Simulation summary

* triclinic ZnNi9O10 (P-1, #2): r²SCAN+U single-crystal elastic constant C45 -2.6 GPa, single-crystal elastic constant C46 -9.3 GPa, single-crystal elastic constant C56 -4.9 GPa
* tetragonal Au5InSb (P4/mmm, #123): r2SCAN meta-GGA mean Bader charge on gold atoms -0.31 e, mean Bader charge on indium atoms 0.93 e, mean Bader charge on antimony atoms 0.61 e
* Zn2(O2)F4 (C2/m): r²SCAN+rVV10 in-plane effective electron mass m*e,∥ 4.2 mₑ, electron density-of-states effective mass 7.1 mₑ, effective DOS Nc (T = 300 K) 4.7e+20 cm⁻³, energy offset of the next same-spin conduction band 0.30 eV, valence-band hole effective mass 10 mₑ, effective mass of holes within the layers 6.8 mₑ
* triclinic Cs3MnO3 (P-1, #2): r²SCAN shifted to the HSE06 gap long-wavelength refractive index 1.86, optical permittivity ε_opt 3.47, refractive index at a wavelength of 589 nm 1.92, static electronic birefringence 0.115, birefringence (λ = 589 nm) 0.137, constringence 21
* orthorhombic CeMg2TiN4 (Pmn21, #31): r²SCAN shifted to the HSE06 gap na(589 nm) 2.81, index of refraction for b-polarized light (589 nm) 2.60, refractive index nc at 589 nm 2.81
* monoclinic BaAgBSe3 (C2/m, #12): r²SCAN+SOC VB spin splitting 0.00 meV, valence-band linear Rashba/Dresselhaus spin-splitting coefficient 0.00 eV Å, spin splitting of the conduction band 0.00 meV, conduction band spin splitting parameter αc 0.00 eV Å
* Rh2HfSi (Cmcm): r2SCAN meta-GGA Vzz at the Si nucleus -1.00 ×10²¹ V/m², Si quadrupolar asymmetry parameter ηQ 0.97
* CsMg2P3O10 (Pbcn): r2SCAN meta-GGA mean atomic volume 14.8 Å^3/atom; vs lab value: volume 14.72 Å³/atom (293 K, diffraction)
* cubic Cs2MgGeBr6 (Fm-3m, #225): r²SCAN+rVV10 distance to the convex hull 34 meV per atom, E_coh 3.17 eV/atom, crystallographic density Dx 4.35 g/cm3
* tetragonal ScCo4Sn6 (I-42m, #121): r2SCAN meta-GGA plasma frequency ωp 2.77 eV, RMS Fermi velocity 3.60 ×10⁵ m/s, ρλ 24.3 ×10⁻¹⁶ Ω m², minimum unscreened plasma frequency 2.48 eV, maximum plasma frequency 2.90 eV, resistivity scaling figure of merit ρλ for the best axis 22.4 ×10⁻¹⁶ Ω m²
* ScCo6As4 (P-6m2): r2SCAN meta-GGA single-crystal elastic constant C11 285 GPa, single-crystal elastic constant C12 104 GPa, single-crystal elastic constant C13 106 GPa, single-crystal elastic constant C33 259 GPa, single-crystal elastic constant C44 79.0 GPa
* monoclinic Pb2Cu(AsO4)2 (C2/m, #12): r²SCAN shifted to the HSE06 gap refractive index nc at 589 nm 1.87, refractive index at 589 nm normal to the bc plane 1.91, index of refraction for b-polarized light (589 nm) 1.94
* TeO3 (Pnna): r²SCAN shifted to the HSE06 gap na(589 nm) 2.00, index of refraction for b-polarized light (589 nm) 1.93, refractive index nc at 589 nm 1.97
* monoclinic lithium ditellurite (Li2Te2O5) (P21/c, #14): r²SCAN+rVV10 mean Bader charge on lithium atoms 0.90 e, mean Bader charge on tellurium atoms 2.36 e, mean Bader charge on oxygen atoms -1.31 e
* monoclinic Tl3Bi2InSe6 (C2/m, #12): r²SCAN+rVV10 distance to the convex hull 10 meV per atom, E_coh 3.13 eV/atom, crystallographic density Dx 7.85 g/cm3, formation energy per atom including spin-orbit coupling -0.469 eV/atom
* tetragonal La2IrAu3Ge4 (P4mm, #99): r2SCAN meta-GGA interband ε2 at 0.5 eV 66, interband ε2 at 0.75 eV 42, interband ε2 at 1 eV 21, interband ε2 at 1.25 eV 18, interband ε2 at 1.5 eV 19, interband ε2 at 2 eV 14